Computed values

compound & space group & system & method & remark & result & measured \\
\hline
Mn2Rh2SbIn3 & Pm & on the lattice of Mn2Rh2SbBi3 & DFT-PBE & - & electronic DOS in a window of about ±0.4 eV centered on the Fermi energy 0.714 states/eV per atom; maximum local spin moment 3.815 μB & - \\
cubic gallium phosphide & - & - & DFT (r2SCAN) & without LO-TO splitting & highest-frequency Γ mode without LO–TO splitting 368 cm^-1 & highest zone-centre phonon = 367.3 cm⁻¹ (zinc blende, 300 K, Raman scattering) \\
BaAl$_2$SnO$_6$ & R32, #155 & at 2.5 GPa & HSE06@PBE & - & calculated band-gap energy 1.7 eV & - \\
CuIn & P-3m1 & - & DFT-PBE & - & electronic DOS in a window of about ±0.2 eV centered on the Fermi energy 0.373 states/eV per atom & - \\